According to r2SCAN, MnTiBN (No. 63) has a G of 202 GPa and an E-modulus of 480 GPa. At the r2SCAN level, Nb4YN5 (No. 166) shows a G of 198 GPa and an E-modulus of 485 GPa. According to r2SCAN, VBiCa2O6 (No. 36) has a G of 31.6 GPa and an E-modulus of 82 GPa. According to r2SCAN, eta-Fe5Si3 has a G of 75.3 GPa and an E-modulus of 199 GPa. When it is measured, the Young's modulus is 225 GPa (polycrystal, 273 K, flexural resonance). At the r2SCAN level, InIr2Ce2 (No. 127) shows a G of 35.8 GPa and an E-modulus of 98 GPa. According to PBE, FeTiB (No. 189) has a G of 178 GPa and an E-modulus of 429 GPa. According to r2SCAN, CrVB2 (No. 38) has a G of 236.9 GPa and an E-modulus of 564 GPa. According to r2SCAN+rVV10, Au3Cs3Sb2 (No. 166) has a G of 8 GPa and an E-modulus of 20 GPa.